1. monoclinic W<sub>2</sub>Mo<sub>2</sub>Te<sub>7</sub>Se (Pm, #6): r2SCAN+rVV10 density 8.405 g/cm³, mean distance to the nearest neighbour 2.675 Å, lattice constant a 6.084 Å, lattice constant b 3.513 Å, lattice constant c 14.16 Å, β of the conventional cell 90.00 °
2. RhTaO4 (Cmmm): PBEsol density 8.732 g/cm³, mean distance to the nearest neighbour 1.988 Å, lattice constant a 6.494 Å, lattice constant b 6.573 Å, lattice constant c 3.099 Å, mean distance from the Ta site to its 6 nearest neighbours 1.993 Å
3. half-Heusler ZrCoSb (F-43m, #216): r²SCAN density 8.093 g/cm³, mean distance to the nearest neighbour 2.627 Å, lattice constant a 6.066 Å, mean distance from Sb to its 4 nearest neighbours 2.627 Å; vs expt.: a = 6.068 Å (half-Heusler)
4. rhombohedral Au<sub>6</sub>TeSe<sub>6</sub> (R-3m, #166): r²SCAN density 9.591 g/cm³, mean distance to the nearest neighbour 2.486 Å, lattice constant a 11.34 Å, lattice constant c 8.320 Å, mean distance from the Au site to its 6 nearest neighbours 3.056 Å
5. Ba2Pd2SiGe5 (Amm2): PBEsol density 7.021 g/cm³, mean distance to the nearest neighbour 2.678 Å, lattice constant a 6.384 Å, lattice constant b 6.395 Å, lattice constant c 10.18 Å, mean distance from Si to its 4 nearest neighbours 2.601 Å
6. trigonal Pt<sub>3</sub>In<sub>2</sub>Cu (P-3m1, #164): r²SCAN density 14.49 g/cm³, mean distance to the nearest neighbour 2.681 Å, lattice constant a 3.070 Å, lattice constant c 12.34 Å, mean distance from the In site to its 12 nearest neighbours 2.926 Å
7. monoclinic HgPb<sub>2</sub>I<sub>3</sub>Cl (Cm, #8): r²SCAN density 5.038 g/cm³, mean distance to the nearest neighbour 3.183 Å, lattice constant a 20.00 Å, lattice constant b 4.538 Å, lattice constant c 7.904 Å, β of the conventional cell 108.6 °
8. rhombohedral CaSe (R3m, #160): r²SCAN density 3.717 g/cm³, mean distance to the nearest neighbour 2.968 Å, lattice constant a 4.127 Å, lattice constant c 21.63 Å, mean distance from the Ca site to its 6 nearest neighbours 2.988 Å; vs expt.: CaSe (Fm-3m): density 3.806 g/cm³
9. tetragonal Pt<sub>2</sub>NiAl (P4/mmm, #123): r²SCAN density 14.65 g/cm³, mean distance to the nearest neighbour 2.639 Å, lattice constant a 3.886 Å, lattice constant c 3.571 Å, mean distance from the Ni site to its 12 nearest neighbours 2.675 Å
10. BeZn3S4 (P-4m2): r²SCAN density 3.799 g/cm³, mean distance to the nearest neighbour 2.261 Å, lattice constant a 3.706 Å, lattice constant c 10.61 Å, mean distance from the S site to its 4 nearest neighbours 2.281 Å
11. orthorhombic InAlPAs (Pmm2, #25): r²SCAN density 4.252 g/cm³, mean distance to the nearest neighbour 2.456 Å, lattice constant a 4.072 Å, lattice constant b 4.099 Å, lattice constant c 5.796 Å, mean distance from the Al site to its 4 nearest neighbours 2.433 Å
12. orthorhombic Sn<sub>4</sub>CGe<sub>3</sub> (Amm2, #38): r²SCAN density 5.680 g/cm³, mean distance to the nearest neighbour 2.451 Å, lattice constant a 4.144 Å, lattice constant b 8.454 Å, lattice constant c 11.76 Å, mean distance from the Sn site to its first shell of neighbours 2.606 Å
13. orthorhombic NiPSe (Pmn2<sub>1</sub>, #31): r²SCAN density 5.889 g/cm³, mean distance to the nearest neighbour 2.292 Å, lattice constant a 3.568 Å, lattice constant b 4.721 Å, lattice constant c 5.646 Å, mean distance from the Ni site to its 6 nearest neighbours 2.368 Å
14. tetragonal Cu<sub>2</sub>MgGeSe<sub>4</sub> (I-4, #82): r²SCAN density 4.951 g/cm³, mean distance to the nearest neighbour 2.427 Å, lattice constant a 5.646 Å, lattice constant c 11.36 Å, mean distance from the Mg site to its 4 nearest neighbours 2.558 Å
15. Ca2LaTaO6 (R-3): r²SCAN density 5.698 g/cm³, mean distance to the nearest neighbour 2.105 Å, lattice constant a 5.926 Å, lattice constant c 14.26 Å, mean distance from the Ca site to its 6 nearest neighbours 2.421 Å
16. Cd4LaY (F-43m): r²SCAN density 7.499 g/cm³, mean distance to the nearest neighbour 3.151 Å, lattice constant a 8.435 Å, mean distance from the Cd site to its 6 nearest neighbours 2.982 Å